Simulation summary

At the DFT-LDA level, the manganese sulfide MnS (R-3m, rhombohedral) shows a compression modulus of 94 GPa. Measurements on MnS (Fm-3m) find a bulk modulus of 74 GPa (powder, X-ray diffraction in a diamond anvil cell).
At the DFT (PBE) level, intermetallic MnFePd6 (P4/mmm, tetragonal) ((001) plane strained biaxially by +1.5%) shows an electronic DOS in a window of about ±0.2 eV centered on the Fermi energy of 0.702 states/eV per atom, a spin polarization near EF of -16.93 % and a maximum local spin moment of 3.740 μB.
At the DFT-LDA level, LaSc2BO6 (R32, rhombohedral) (remark: doubtful: it includes the strain energy of another functional's geometry) shows an E_f of -3.30 eV/atom.
According to DFT (PBE), Ga2B3N3P2 (Cm, monoclinic) (external pressure of 15 GPa) has a calculated lowest direct bandgap of 1.849 eV.
According to SevenNet-0 (machine-learned potential), TiTaC2 (R-3m) has a mean atomic volume of 10.7 A^3/atom.
At the DFT (PBE) level, an isolated sheet of hafnium zirconium niobium selenide HfZrNbSe6 shows an E_f of -1.14 eV/atom.
At the SevenNet-l3i5+D3(BJ) (machine-learned potential) level, CsLiTaNbO6 (R3m) shows a mean atomic volume of 13.7 A^3/atom.
At the PET-OMat-S (machine-learned potential) level, InGa3N4 (P3m1) (-1% uniaxial strain along [0001]) shows a mean atomic volume of 12.7 A^3/atom.
At the DFT (PBEsol) level, D022 MoAl3 (+1.6% axial strain along [110] at fixed cross-section) shows an electronic DOS in a window of about ±0.2 eV centered on the Fermi energy of 0.794 states/eV per atom, an average electron speed at the Fermi level of 2.927 10⁵ m/s, a strain-induced change in total energy of 3.610 meV atom⁻¹ and an applied uniaxial stress (σ > 0 for tension) of 4.763 GPa.
According to DFT-LDA, Ge3Si2C (Imm2, orthorhombic) (uniaxially strained by -1.5% along [001]) has an a of 3.664 angstrom, a lattice constant b of 10.96 angstrom, a cell length c of 5.081 angstrom, a crystal density of 4.655 g cm⁻³, an average nearest-neighbour interatomic distance of 2.065 angstrom and a smallest first-neighbour distance of carbon of 1.870 angstrom.
According to TPSS, Th2S3-type Ti2O3 (remark: doubtful: the gap is so narrow that the bands may be crossed or inverted) has a calculated band gap of 0.14 eV. Experimentally, Ti2O3 (corundum, R-3c) has a band gap of 0.1 eV (approximate, low-temperature insulating phase).
At the SevenNet-0 (machine-learned potential) level, SrPd2As2 (I4/mmm) shows a mean atomic volume of 20.5 A^3/atom.